DFT results

DFT (PBEsol) run on body-centered cubic Ti finished: mean atomic volume = 16 A^3/atom; vs lab value: volume 17.68 Å³/atom (298 K, diffraction)
GFN1-xTB (tight binding) run on MoNbS3Se (P3m1), (0001) in-plane biaxial strain of +2.4% finished: near-Fermi-level density of states (DOS, window half-width ≈ 0.2 eV) = 0.788 states/eV per atom, total energy per atom referenced to zero strain = 9.576 meV/atom, average in-plane stress (tensile positive) = 3.419 GPa
PBE+D3(BJ) run on AgLiS (Cmcm), -1% biaxial strain in the (010) plane finished: mean atomic volume = 17 A^3/atom
PET-OMAD-S (machine-learned potential) run on AlBN2 (P3m1), (0001) in-plane biaxial strain of -2% finished: wavenumber of the lowest-lying optical phonon at the Brillouin zone centre (negative if imaginary) = 147.4 cm-1